Computed values

We ran r2SCAN on InGa5P2Sb4 (P3m1, no. 156) (ε_biax = +1.5% in the (0001) plane) and found that its average volume per atom is 27.5 Å³ per atom.
We ran r2SCAN+D3(BJ) on SbPTe (P4/nmm, no. 129) and found that its average volume per atom is 25.0 Å³ per atom.
When C20H16Br2 (P-1) (at 1.5 GPa) is calculated with r2SCAN+D3(BJ), the average volume per atom is 9.3 Å³ per atom. In the lab, C20H16Br2 (P-1) at ambient pressure shows a volume of 10.60 Å³/atom (133 K, diffraction).
When X2-Y2SiO5 (ε_biax = -2% in the (001) plane) is calculated with r2SCAN, the average volume per atom is 13.0 Å³ per atom. In experiments on unstrained Y2SiO5 (C2/c), the volume is 13.83 Å³/atom (diffraction).